Computed values

## Ga2BP3 in Cmc21, No. 36, +1.5% uniaxial strain along [010], other dimensions held
DFT-PBEsol results
remark: doubtful
relative permittivity ε_r (electronic contribution, averaged over directions): 11.04
static refractive index n(0) averaged over directions: 3.322

## TaNbCTe2 in C2/m, No. 12
HSE06+D3(BJ) results
calculated E_gap: 0.00 eV

## La2SSeH2 in P-3m1, No. 164
DFT-PBEsol results
static dielectric constant: 14.7

## ordered Sn0.25Si0.75 in Pmn21, No. 31, on the lattice of GeSi3
DFT-HSE06 results
calculated E_gap: 0.35 eV

## chromium gallium oxide CrGa2O4 in P-3m1, No. 164
rVV10 results
density of states within about 0.2 eV of the Fermi energy: 0.327 states/eV per atom
DOS spin polarization near E_F: 63.67 %
G_H: 34.91 GPa
VRH-averaged elastic modulus E: 92.30 GPa
C11: 206.7 GPa
C12: 135.5 GPa

## HgZn4Se2Te3 in R3m, No. 160, +2.4% uniaxial strain along [11-20], other dimensions held
DFT-PBEsol results
remark: without LO-TO splitting
highest-frequency Γ mode without LO–TO splitting: 211 cm-1

## nickel tungsten boride NiW3B4 in Cm, No. 8
PET-OMat-S (machine-learned potential) results
enthalpy of formation: -0.27 eV/atom

## MgCd2SeSTe in Cm, No. 8, +2% biaxial strain in the (001) plane
DFT-HSE06 results
atomic volume: 29.4 Å³ per atom

## ruthenium zinc silicide Ru3Zn2Si in Cmmm, No. 65
DFT-HSE06 results
remark: without LO-TO splitting
highest-frequency Γ mode without LO–TO splitting: 392 cm-1

## intermetallic TaAu5 in C2/m, No. 12
DFT-PBEsol results
remark: without LO-TO splitting
highest-frequency Γ mode without LO–TO splitting: 159 cm-1

## intermetallic Fe3Zn in P4/mmm, No. 123
DFT-HSE06 results
remark: without LO-TO splitting
highest-frequency Γ mode without LO–TO splitting: 256 cm-1

## Sn4AsBr5 in C2/m, No. 12
DFT-HSE06 results
mass per unit volume: 4.480 g/cm³
nearest-neighbor distance averaged over all atoms: 2.946 angstrom
unit-cell edge length a: 19.53 angstrom
length of lattice vector b: 4.335 angstrom
c lattice constant: 8.647 angstrom
interaxial angle β in the conventional cell: 106.0 degrees

## TiMoGeC3 in P3m1, -0.8% biaxial strain in the (0001) plane
DFT-PBEsol results
calculated E_gap: 0.00 eV

## intermetallic Ta3Co2In3 in P-62m, No. 189
DFT-HSE06 results
atomic volume: 17.2 Å³ per atom

## intermetallic V3In in Pm-3n, No. 223, on the lattice of Ta3In
PBEsol+DMFT results
maximum long-time d-shell magnetic moment in the paramagnetic phase: 1.379 Bohr magnetons
maximum instantaneous local moment of a d shell: 2.410 Bohr magnetons
QP mass enhancement: 2.574

## rubidium osmium fluoride RbOsF6 in R-3m, No. 166
DFT-PBEsol results
G_H: 6.47 GPa
VRH-averaged elastic modulus E: 16.86 GPa
C11: 26.40 GPa
C12: 12.12 GPa
C13: 6.53 GPa
C33: 26.06 GPa

## yttrium aluminum silicide Y2AlSi2 in Immm, No. 71
HSE12s results
atomic volume: 20.3 Å³ per atom
experiment: volume = 20.17 Å³/atom (diffraction)

## Mg3Be3Se4Te2 in P3m1, No. 156
DFT-HSE06 results
calculated minimum vertical band gap: 2.131 eV
hole conductivity effective mass (directional harmonic mean): 0.458 m_0

## strontium vanadium palladium sulfide SrV2PdS8 in P-3, No. 147
DFT-HSE06 results
atomic volume: 21.6 Å³ per atom

## intermetallic YCu3Zn2 in Cmmm, No. 65
DFT-r2SCAN results
resistivity ρ at 300 K: 14.4 uOhm cm

## ordered Sc0.5Al0.5N in P4/mmm, No. 123
DFT-r2SCAN results
remark: without LO-TO splitting
highest-frequency Γ mode without LO–TO splitting: 654 cm-1

## intermetallic Ba2Au3Ga in Pmm2, No. 25
MS0 results
density of states within about 0.2 eV of the Fermi energy: 0.541 states/eV per atom

## niobium phosphide NbP2 in C2/m, No. 12, -1% biaxial strain in the (001) plane
AM05 results
elastic strain energy: 3.197 meV atom⁻¹
mean biaxial stress (tension positive): -3.107 GPa

## Ca2Mg2Si3Ge3 in Pm
PET-OMAD-S (machine-learned potential) results
G_H: 17.44 GPa
VRH-averaged elastic modulus E: 46.70 GPa
maximum phonon frequency at Γ (simulation cell): 385.6 cm-1
energy relative to the composition-weighted average of CaMgSi3 and CaMgGe3 in their Pmn21 forms: -33.03 meV atom⁻¹
isotropic Poisson ratio (VRH): 0.339
polycrystalline longitudinal elastic wave velocity v_l: 4.775 km/s